Q: What does r2SCAN+D3(BJ) give for AgCN (space group P6mm) (remark: doubtful: it relaxed to a cell whose proportions differ from the given one's by over 8%; without LO-TO splitting)?
A: The highest zone-center phonon is 2276 cm-1.
When AgCN (R3m) is measured, the highest zone-centre phonon is 2164 cm⁻¹ (powder, infrared spectroscopy).

Task: estimate the PET-MAD-S 1.6 (machine-learned potential) result for MoPtAl2 (space group P4/mmm) (-2% biaxial strain in the (001) plane) (remark: without LO-TO splitting).
Answer: highest zone-center phonon 393 cm-1

Task: estimate the r²SCAN result for LaCO3F (space group P-62m) (remark: without LO-TO splitting).
Answer: highest zone-center phonon 1466 cm-1

Task: estimate the r²SCAN result for Hf2Ge (space group I4/mcm) (under biaxial strain of -2% in the (001) plane) (remark: without LO-TO splitting).
Answer: highest zone-center phonon 255 cm-1

Task: estimate the GFN1-xTB (tight binding) result for ordered Sn0.25Si0.75 (space group Pmmn) (-2.25% biaxial strain in (010), no Poisson relaxation) (remark: without LO-TO splitting).
Answer: highest zone-center phonon 527 cm-1

Task: estimate the PBEsol result for SnHf4O9 (space group C2) (remark: without LO-TO splitting).
Answer: highest zone-center phonon 841 cm-1

Task: estimate the r²SCAN result for CrTiCoSi (space group F-43m) (remark: doubtful: the run may have ended in a false, metastable or unconverged electronic or spin state; without LO-TO splitting).
Answer: highest zone-center phonon 314 cm-1

Q: What does GFN1-xTB (tight binding) give for InGa2P2As (space group I-4m2) (remark: without LO-TO splitting)?
A: The highest zone-center phonon is 337 cm-1.